Compound; Symmetry; System; Method; Remark; Result; experimental value
molybdenum ditelluride (MoTe2); -; free-standing 2D crystal; RPBE; -; CBM depth below vacuum 3.6 eV; -
orthorhombic Ba2I2O; Ibam, no. 72; Va_I⁰, 30-atom cell, from the pure elements; PBE+D3; doubtful: it includes the strain energy of another functional's geometry; E_form 4.0 eV; -
sillimanite (Al2O5Si); Pnma, no. 62; P_O (next to 1 Si), 1 in 20; DFT-PBEsol; -; ΔE_sub 8.4 eV; -
orthorhombic MoS8W3; Imm2, no. 44; Re_W (site 1 of 2), 1 in 6; DFT (LDA); -; "calculated widest DOS gap near the Fermi level EF 0.421 eV; calculated energy gap between occupied and unoccupied states 0.000 eV"; Mo0.25W0.75S2 (alloy, P63/mmc): band gap = 2.27 eV (1 layer, 300 K, scanning tunnelling spectroscopy)
orthorhombic CaCdO8S2; Amm2, no. 38; -; SevenNet-l3i5 (machine-learned potential); -; volume 13 A^3/atom; -
ZrTiO4; I-4m2; (100) surface, 3.9 Å film; DFT-PBE; doubtful: it includes the strain energy of another functional's geometry; specific surface energy 0.5 J m-2; -
tetragonal lithium orthothiophosphate (Li3PS4); I-42m, no. 121; (100) surface, 5.5 Å film; DFT-PBEsol; -; calculated Eg 2.7 eV; -
trigonal Cd3SSeTe; P3m1, no. 156; Cd_i⁰, 36-atom cell, from the pure elements; MACE-MPA-0+D3(BJ) (machine-learned potential); -; E_form 1.2 eV; -